Computed values

CaSc4Ga5 (110) surface in P4/mmm, 4.8 Å film; r2SCAN+D3(BJ); calculated E_g 0.00 eV
orthorhombic AgCNS in Pnnm, Sn incorporated on the S sublattice (Sn_{S}), 1 in 8; DFT-HSE06 (remark: doubtful: it includes the strain energy of another functional's geometry); ΔE_sub 2.63 eV
Cu2MoSe4 in I-42m, two-dimensional crystal, 2 layers; optPBE-vdW; VBM depth below vacuum 5.42 eV
K3NaZn2Sn2 in Pm, Cs incorporated on the K sublattice (Cs_{K}) (site 3 of 3), 1 in 12; DFT-r2SCAN; calculated largest eigenvalue gap in the neighborhood of the Fermi level 0.365 eV; calculated gap between the highest occupied and lowest unoccupied levels 0.365 eV
TiTaTe in P4/nmm; vdW-DF-cx; DOS near E_F (about ±0.4 eV) 0.706 states/eV per atom
Ag2PdSnF8 in P-1, (110) surface, 3.7 Å film; DFT-r2SCAN; E_surf 0.13 J/m^2
Gd3CuO6 in P-1; DFT-r2SCAN; θ_D^el 384.8 K
Sr2Bi3 in Pnna; DFT-r2SCAN; DOS near E_F (about ±0.4 eV) 0.280 states/eV per atom
Ge3Si11C2 in P1; DFT-HSE06; DOS near E_F (about ±0.4 eV) 0.051 states/eV per atom
Ba3Fe2O5Br2 in I2_13; r2SCAN+rVV10 (remark: not the ground state); largest atomic spin magnetic moment 3.796 μ_B
SnSi15 in P3m1, neutral missing Si atom (v_{Si}) (site 9 of 15), 64-atom cell, Si-rich; r2SCAN+SOC (remark: doubtful: it includes the strain energy of another functional's geometry); ΔE_f 3.42 eV
Ca2PtAu (110) surface in P4/mmm, 5.0 Å film; r2SCAN+SOC; E_surf 0.73 J/m^2
Al5P3Sb2 (100) surface in Imm2, 6.1 Å film; DFT (LDA); VBM depth below vacuum 5.37 eV
RbGdSe2 in R-3m; DFT-PBEsol; lattice constant a 4.216 Å; lattice constant c 23.55 Å; mass density 5.506 g/cm3; mean nearest-neighbour distance 3.015 Å; mean nearest-neighbour (NN) distance of rubidium for a coordination number of 6 3.397 Å; vs experimental value: a = 4.247, c = 23.689 Å (153 K, diffraction)
La2PdZn in P2_1/m, neutral missing La atom (v_{La}) (next to 3 Pd and 4 Zn), 32-atom cell; DFT-HSE06; DOS near E_F (about ±0.4 eV) 0.749 states/eV per atom
Pd3Ge in I4/mcm, Cu substituting for Pd (13-fold site), 1 in 24; DFT-HSE06; DOS near E_F (about ±0.4 eV) 0.205 states/eV per atom